Task: estimate the DFT-r2SCAN result for the scandium cobalt aluminum germanide Sc2CoAlGe (C2/m).
Answer: density 4.775 g/cm³, mean distance to the nearest neighbour 2.506 Å, lattice constant a 9.749 Å, lattice constant b 3.991 Å, lattice constant c 9.791 Å and β of the conventional cell 114.9 °

Q: What does DFT-r2SCAN give for Ti2AlC MAX phase (ε_[0001] = -1%, uniaxial)?
A: The mean transverse strain is 0.166 %.

Task: estimate the DFT-HSE06 result for PbZn5S5Se (P3m1).
Answer: theoretical smallest direct gap 2.062 eV and hole mass (harmonic mean over directions) 0.759 m_e

Q: What does MACE-MPA-0 (machine-learned potential) give for ScZr2In3 (Cmmm)?
A: The lowest optical phonon at the zone centre (negative if imaginary) is 90.77 cm⁻¹.

Q: What does DFT-PBEsol give for the Nb-Mn-Co compound Nb5Mn4Co (P4/mmm)?
A: The density of states within about 0.2 eV of the Fermi level is 0.506 states/eV per atom, the spin polarisation near the Fermi level is 15.37 % and the largest spin moment on one atom is 1.221 μB.

Task: estimate the DFT-PBEsol result for Al5NAs2P2 (R3m).
Answer: energy of formation -0.47 eV per atom

Task: estimate the PBEsol+DMFT result for NbCo6Ti5 (Cmmm) (at 2 GPa).
Answer: largest lasting moment of a d shell in the paramagnet 0.559 μB, largest instantaneous moment of a d shell 1.767 μB and mass enhancement of the quasiparticles 1.741

Task: estimate the optB86b-vdW result for the Mn-Fe-Sn compound MnFe2Sn (P4/mmm) (keeping the MnFe2Al lattice).
Answer: net moment 0.20 μB per atom
In experiments on unstrained MnFe2Sn (P63/mmc), the saturation moment per atom is 1.468 μB (polycrystal, 10 K).

Q: What does HSE06+D3 give for the titanium platinum sulfide Ti3PtS8 (R-3m) ((0001) biaxial strain, ε = +4.5%)?
A: The theoretical smallest direct gap is 1.161 eV, the energy relative to the unstrained cell is 33.54 meV/atom and the mean in-plane stress, positive in tension is 5.914 GPa.

Q: What does DFT-PBEsol give for the niobium vanadium germanide NbV2Ge (Ama2)?
A: The density of states within about 0.2 eV of the Fermi level is 1.369 states/eV per atom, the shear modulus (Hill average) is 58.81 GPa, the Young's modulus (Hill average) is 160.1 GPa, the Poisson's ratio (Hill average) is 0.361, the longitudinal speed of sound in a polycrystal is 5.900 km/s and the transverse speed of sound in a polycrystal is 2.751 km/s.

Q: What does DFT (LDA) give for Ta7Ni (I4/mmm)?
A: The density of states within about 0.2 eV of the Fermi level is 0.737 states/eV per atom.

Task: estimate the optB88-vdW result for C2N2Te4 (P21/c) (remark: doubtful: it includes the strain energy of another functional's geometry).
Answer: energy of formation 0.49 eV per atom